Task: estimate the HSE06 result for Bi2F6IRb in #164.
Answer: calculated VBM–CBM gap 3.69 eV

Task: estimate the HSE06 result for As6Re3Si in #42.
Answer: calculated VBM–CBM gap 0.76 eV

Q: What does HSEsol give for AgBaSe2 in #12?
A: The calculated VBM–CBM gap is 0.44 eV.

Task: estimate the r2SCAN result for PbBiVO5 in P-1.
Answer: calculated VBM–CBM gap 3.12 eV

Task: estimate the HSE06 result for LiFeF4 in I41md.
Answer: calculated VBM–CBM gap 5.20 eV

Q: What does DD-r2SCANH with spin-orbit coupling give for O2PbSn in #129?
A: The calculated VBM–CBM gap is 1.28 eV.

Task: estimate the PBE result for BLaRh3 in #221.
Answer: calculated VBM–CBM gap 0.00 eV
In experiments on BLaRh3 (Pm-3m), the band gap is 0 eV (a metal, no gap).

Q: What does r2SCAN give for diniobium nitride (Nb2N) in #141?
A: The calculated VBM–CBM gap is 0.00 eV.
In experiments on Nb2N (hexagonal, P63/mmc), the band gap is 0 eV (a metal, no gap).

Task: estimate the HSE06 result for AgLa2RbSe4 in #166.
Answer: calculated VBM–CBM gap 2.81 eV

Task: estimate the r2SCAN+rVV10 result for BrFPd in #59.
Answer: calculated VBM–CBM gap 0.63 eV

Task: estimate the r2SCAN+rVV10 result for AuK5Sb2 in #166.
Answer: calculated VBM–CBM gap 1.38 eV

Q: What does HSE06 give for CsLiCl2 in P4/nmm?
A: The calculated VBM–CBM gap is 6.64 eV.

Q: What does HSE06 give for triiron tetraselenide (Fe3Se4) in #121?
A: The calculated VBM–CBM gap is 1.35 eV.
When Fe3Se4 (C2/m) is measured, the band gap is 0 eV (metallic, no gap).

Task: estimate the PBE result for Cs5AuTe2 in C2/c.
Answer: calculated VBM–CBM gap 1.77 eV

Task: estimate the PBE result for potassium hexafluoroarsenate (KAsF6) in #225.
Answer: calculated VBM–CBM gap 5.44 eV

Task: estimate the r2SCAN result for B3C2Gd2 in #65.
Answer: calculated VBM–CBM gap 0.00 eV

Task: estimate the an optimally tuned hybrid with spin-orbit coupling result for LaNO4Th2 in #160.
Answer: calculated VBM–CBM gap 4.05 eV

Task: estimate the r2SCANh result for Cd2CuGaSe4 in #121.
Answer: calculated VBM–CBM gap 1.23 eV

Task: estimate the HSE06 result for Na2PtSe2 in Cmc21.
Answer: calculated VBM–CBM gap 1.83 eV

Q: What does r2SCAN give for Ag2GdHg4 in #139?
A: The calculated VBM–CBM gap is 0.00 eV.

Q: What does r2SCAN give for O8Pt3V in #10?
A: The calculated VBM–CBM gap is 0.52 eV.

Task: estimate the HSE06 result for CdCs4P2 in #166.
Answer: calculated VBM–CBM gap 1.39 eV

Task: estimate the r2SCAN result for TiCoSn in F-43m.
Answer: calculated VBM–CBM gap 0.00 eV

Q: What does r2SCAN+U give for Br2Cs2MnO6V2 in #35?
A: The calculated VBM–CBM gap is 2.23 eV.

Task: estimate the HSE06 result for AcCs3F6 in #148.
Answer: calculated VBM–CBM gap 7.34 eV

Q: What does PBE give for AuNa2P in #63?
A: The calculated VBM–CBM gap is 0.33 eV.

Task: estimate the r2SCAN+rVV10 result for Rb2GeBr6 in P63mc.
Answer: calculated VBM–CBM gap 1.27 eV

Q: What does HSE06 give for Ba2LuO6Pa in #225?
A: The calculated VBM–CBM gap is 5.40 eV.

Q: What does r2SCAN give for Cs4P4Pb3S15 in #1?
A: The calculated VBM–CBM gap is 2.48 eV.

Task: estimate the HSE06 result for AgAsIn2Te2 in #119.
Answer: calculated VBM–CBM gap 0.52 eV

Q: What does r2SCAN give for BaAgGe5 in I-4m2?
A: The calculated VBM–CBM gap is 0.00 eV.

Q: What does r2SCAN+D4 give for HN2O7S5 in #2?
A: The calculated VBM–CBM gap is 1.52 eV.